Calculated properties

## Ge2InGaBi2Se2 in P3m1, no. 156, 1/1 superlattice
LDA results
remark: doubtful: the result may owe much to the strain of another method's geometry
calculated energy band gap: 0.39 eV

## CaTiSb2 in R-3m, no. 166
SCAN results
calculated energy band gap: 0.00 eV

## FeB-type zirconium monogermanide
r²SCAN results
calculated energy band gap: 0.00 eV
measured: band gap = 0 eV (metallic, no gap)

## TaPd5 in C2/m
HSE06 results
calculated energy band gap: 0.00 eV

## Co2AsTe2, sheet, two layers, parallel, Te over Te
HSE06+D3(BJ) results
calculated energy band gap: 0.00 eV

## Zr2Cu2SnSiP2 in P-4m2
HSE06 results
calculated energy band gap: 0.00 eV

## 3R-copper scandium oxide
r²SCAN results
calculated energy band gap: 2.51 eV
measured: optical gap = 3.88 eV (3-layer polytype, powder, UV-vis absorption spectra)

## Lu2NAs in R-3m, no. 166
HSE06 results
calculated energy band gap: 0.00 eV

## Cu4SnGeS6 in P1, no. 1, 1/1 superlattice
HSEsol results
calculated energy band gap: 0.80 eV

## ordered Hf0.5Zr0.5O2 in Pm, no. 6, 1/1 superlattice
HLE17 results
calculated energy band gap: 4.07 eV

## Nb2V2Pt in P2/c, no. 13, 2/2 superlattice
OFR2 results
calculated energy band gap: 0.00 eV

## δ′-niobium nitride
HISS results
calculated energy band gap: 0.00 eV
measured: NbN (phase not stated): band gap = 0 eV (a metal, no gap)